First-principles data

trigonal C1 Mo2 [P-3m1, no. 164], +1.5% biaxial strain in the (10-10) plane, other dimensions held | mBEEF | N(E) within ~0.2 eV of E_F 0.477 states/eV per atom | average band velocity magnitude at E_F 6.338 10⁵ m/s | E_strained − E_unstrained 11.22 meV per atom | average in-plane stress (tensile positive) 9.554 GPa
tetragonal Ag2 Cu1 Mo2 [I4mm, no. 107], +1.6% uniaxial strain along [001] | revTPSS | N(E) within ~0.2 eV of E_F 0.708 states/eV per atom
gamma-CuI [F-43m] | PET-OMAD-S (machine-learned potential) (remark: without LO-TO splitting) | maximum zone-center phonon frequency (no LO-TO splitting) 144 cm^-1; vs measured: highest zone-centre phonon 133 cm⁻¹ (single crystal, 80 K, Raman)
MgLa2TiO6 [C2/m] | r²SCAN+D3(BJ)-ATM | cell volume per atom 12 Å³/atom; vs measured: MgLa2TiO6 (P21/c): volume 12.10 Å³/atom (diffraction)
Hf4CO3 [Pm-3m] | DFT-PBEsol | cell volume per atom 12 Å³/atom
tetragonal Au1 Ta1 [P4/nmm, no. 129] | DFT (r2SCAN) (remark: doubtful) | average band velocity magnitude at E_F 5.512 10⁵ m/s
tetragonal Hg1 Sb2 [I4122, no. 98] | optB88-vdW | cell volume per atom 33 Å³/atom
4H hexagonal silver | hybrid DFT (HSE06) (remark: without LO-TO splitting) | maximum zone-center phonon frequency (no LO-TO splitting) 151 cm^-1